Calculated properties

According to PBEsol, TiNbN2 (C2/m) (uniaxially strained by +1.5% along [010], zero transverse strain) has a density of states within about 0.2 eV of the Fermi level of 0.409 states/eV per atom, an energy relative to the unstrained cell of 3.493 meV/atom and a uniaxial stress, positive in tension of 7.712 GPa.
According to PBEsol, tellurium (Pm-3m) has a density of states within about 0.2 eV of the Fermi level of 0.541 states/eV per atom and a mean Fermi velocity of 16.18 10⁵ m/s.
At the PBE level, KTiOTe (Pmm2) (-1% equibiaxial strain in (010)) shows a density of states within about 0.2 eV of the Fermi level of 0.621 states/eV per atom, a mean Fermi velocity of 1.912 10⁵ m/s, a spin polarisation near the Fermi level of 80.49 %, a largest spin moment on one atom of 0.913 μB, an energy relative to the unstrained cell of 1.236 meV/atom and a mean in-plane stress, positive in tension of -0.712 GPa.
At the PBE level, RuNbO4 (Cmmm) (uniaxially strained by +1.6% along [100], zero transverse strain) shows a density of states within about 0.2 eV of the Fermi level of 0.537 states/eV per atom, a spin polarisation near the Fermi level of -44.31 %, a largest spin moment on one atom of 0.648 μB, an energy relative to the unstrained cell of 4.096 meV/atom and a uniaxial stress, positive in tension of 7.109 GPa.
According to r2SCAN, cobalt (Fm-3m) has a density of states within about 0.2 eV of the Fermi level of 0.648 states/eV per atom, a mean Fermi velocity of 5.397 10⁵ m/s, a spin polarisation near the Fermi level of -60.67 %, a shear modulus (Hill average) of 104.3 GPa, a Young's modulus (Hill average) of 267.8 GPa and an elastic constant C11 of 279.6 GPa. Experiment gives it a Young's modulus of 199.7 GPa (β (fcc), 298 K) and a C11 of 225 GPa (298 K). Experiment gives Co (P63/mmc) a shear modulus of 80 GPa (298 K).
At the LDA (VWN) level, Zr2TaNbSi4 (P2/m) (+2% equibiaxial strain in (100)) shows a density of states within about 0.2 eV of the Fermi level of 0.581 states/eV per atom.
According to rev-vdW-DF2, hcp copper (P-3m1 starting geometry) has a density of states within about 0.2 eV of the Fermi level of 0.336 states/eV per atom and a mean Fermi velocity of 9.548 10⁵ m/s.
At the PBE level, In6Sn (C2/m) (+0.75% equibiaxial strain in (001)) (remark: doubtful: the k-mesh, or the interpolation on it, may be too coarse) shows a density of states within about 0.2 eV of the Fermi level of 0.438 states/eV per atom.
According to PBE, RuNbS4 (P-6m2) has a density of states within about 0.2 eV of the Fermi level of 0.776 states/eV per atom.
At the r2SCAN level, La2Y2Si3 (P-6m2) shows a density of states within about 0.2 eV of the Fermi level of 1.022 states/eV per atom.
At the PBE level, ordered W0.8Mo0.2N (P-6m2) (-2% equibiaxial strain in (0001)) shows a density of states within about 0.2 eV of the Fermi level of 0.488 states/eV per atom, an energy relative to the unstrained cell of 17.79 meV/atom and a mean in-plane stress, positive in tension of -14.53 GPa.
According to r2SCAN, Ni2Ge (P63/mmc) (+3% uniaxial strain along [0001], other dimensions held) has a density of states within about 0.2 eV of the Fermi level of 0.599 states/eV per atom.
According to LDA, CaFe2PAs (I4mm) (uniaxially strained by -3% along [100], zero transverse strain) has a density of states within about 0.2 eV of the Fermi level of 0.504 states/eV per atom, an energy relative to the unstrained cell of 11.95 meV/atom and a uniaxial stress, positive in tension of -8.598 GPa.
According to r2SCAN, TiIrCo2 (P4/mmm) (-1% biaxial strain in the (110) plane) has a density of states within about 0.2 eV of the Fermi level of 0.927 states/eV per atom, a mean Fermi velocity of 3.306 10⁵ m/s, an energy relative to the unstrained cell of 4.472 meV/atom and a mean in-plane stress, positive in tension of -5.524 GPa.
At the PBE+D3(BJ) level, CdCuS2 (P3m1) shows a density of states within about 0.2 eV of the Fermi level of 0.545 states/eV per atom.
According to LDA, CoAg3Cu2 (P4mm) has a density of states within about 0.2 eV of the Fermi level of 0.823 states/eV per atom, a spin polarisation near the Fermi level of -62.07 % and a largest spin moment on one atom of 1.558 μB.